Computed values

Formula & Space group & System & experiment & Method & Remark & Result \\
\hline
InGa$_3$P$_4$ & No. 156 & - & - & PBE+D3(BJ) & doubtful: it includes the strain energy of another functional's geometry & enthalpy of formation -0.3 eV atom⁻¹ \\
SnSi$_5$Ge$_6$ & No. 5 & (010) in-plane biaxial strain of +1% & - & GGA-PBE & - & harmonic mean of the directional hole effective masses 0.081 m_e; energy relative to the unstrained structure 1.831 meV per atom; average in-plane stress (tensile positive) 1.246 GPa \\
Hf$_3$N$_4$ & No. 220 & - & - & PET-OMAD-S (machine-learned potential) & - & average volume per atom 15 Å³/atom \\
NbWCO & P3m1 & - & - & PET-OMAD-S (machine-learned potential) & - & lowest Γ-point phonon frequency excluding acoustic modes (imaginary reported as negative) 79.25 cm-1 \\
Hf2TaC3 & Immm & - & - & PET-OMAD-S (machine-learned potential) & - & enthalpy of formation -1.0 eV atom⁻¹ \\
ZnCdO$_2$ & No. 156 & (0001) in-plane biaxial strain of +1% & - & MACE-MPA-0+D3(BJ) (machine-learned potential) & - & energy relative to the unstrained structure 1.259 meV per atom; average in-plane stress (tensile positive) 1.403 GPa \\
Ge9Si7 & Pm & +2.4% biaxial strain in the (100) plane & - & GFN1-xTB (tight binding) & - & energy relative to the unstrained structure 11.72 meV per atom; average in-plane stress (tensile positive) 3.248 GPa \\
Ni2In-type Co$_2$Ge & - & at a pressure of 8 GPa & - & r²SCAN & - & average volume per atom 11 Å³/atom \\
Chevrel-phase PbMo$_6$S$_8$ & - & +2.4% biaxial strain parallel to (0001), zero out-of-plane strain & - & GFN1-xTB (tight binding) & - & calculated bandgap energy 0.0 eV \\
YLaO$_3$ & No. 156 & (10$\bar{1}$0) in-plane biaxial strain of +2.25% & - & WC & - & energy relative to the unstrained structure 4.970 meV per atom; average in-plane stress (tensile positive) 2.313 GPa \\
BiSnSbS$_4$ & - & ultrathin sheet & - & GGA-PBE & - & mean in-plane stiffness (2D Young's modulus) 86.13 N/m \\
SnHfSr$_2$O$_6$ & No. 123 & - & - & GGA-PBEsol & - & unit-cell edge length a 4.096 angstrom; c 8.130 angstrom; mass per unit volume 6.919 g/cc; nearest-neighbor distance averaged over all atoms 2.201 angstrom; shortest Hf nearest-neighbour distance 2.048 angstrom; longest Hf–neighbour distance in the first coordination sphere 2.052 angstrom \\
awaruite (Ni$_3$Fe) & - & - & ordered moment = 2.97 μB (Cu3Au type (L1_2), for Fe, 298 K, neutron diffraction and magnetization) & r²SCAN & - & density of states at the Fermi level 0.626 states/eV per atom; average electron speed at the Fermi level 3.904 10⁵ m/s; spin polarization P close to the Fermi level -56.15 %; largest single-site spin moment (m$_{max}$) 3.189 μ_B \\
t-Se & - & - & smallest direct gap = 1.95 eV (at an unstated temperature) & HSE06@PBE & - & calculated lowest direct band-gap energy E$_{dir}$ 1.089 eV \\
Pb$_2$CGe & No. 31 & - & - & MACE-MPA-0 (machine-learned potential) & - & Voigt–Reuss–Hill shear modulus 18.18 GPa; Young's modulus E in the Hill approximation 48.36 GPa \\
WTaS$_4$ & No. 187 & (0001) in-plane biaxial strain of +1% & - & GGA-PBE & - & D(E) averaged from about 0.2 eV below to about 0.2 eV above E$_F$ 0.389 states/eV per atom \\
smithsonite (ZnCO$_3$) & No. 167 & +1.6% biaxial strain parallel to (0001), zero out-of-plane strain & unstrained ZnCO3 (R-3c): static permittivity = 9.58 (powder, coaxial line at 900 MHz) & r²SCAN & - & low-frequency dielectric constant 11 \\
ScIn$_5$N$_6$ & No. 146 & - & - & SevenNet-l3i5 (machine-learned potential) & - & enthalpy of formation -0.2 eV atom⁻¹ \\
Ga$_2$InScO$_6$ & No. 146 & constrained to the ScInAl$_2$O$_6$ lattice & - & HSEsol & - & calculated bandgap energy 5.1 eV \\
TiSe$_2$ & - & ultrathin sheet & - & GGA-PBEsol & - & unit-cell edge length a 3.460 angstrom; nearest-neighbor distance averaged over all atoms 2.535 angstrom; geometric thickness (center to center of the outermost atoms) 3.119 angstrom \\
AlZr$_2$ & No. 140 & (001) in-plane biaxial strain of -0.8% & - & GGA-PBEsol & - & D(E) averaged from about 0.2 eV below to about 0.2 eV above E$_F$ 1.077 states/eV per atom; energy relative to the unstrained structure 0.836 meV per atom; average in-plane stress (tensile positive) -0.853 GPa \\
In₂GaAlO₆ & R3 & - & - & GGA-PBEsol & - & unit-cell edge length a 5.236 angstrom; c 13.76 angstrom; mass per unit volume 6.440 g/cc; nearest-neighbor distance averaged over all atoms 1.977 angstrom \\
Hg$_2$Cd$_2$S$_3$Se & No. 156 & (10$\bar{1}$0) in-plane biaxial strain of -1% & - & PET-OMat-S (machine-learned potential) & without LO-TO splitting & ω$_{max}$(Γ) 275 cm-1 \\
In3GaSe2S2 & P3m1 & +1.5% biaxial strain in the (0001) plane & - & PET-MAD-S 1.6+D3(BJ) (machine-learned potential) & - & average volume per atom 27 Å³/atom \\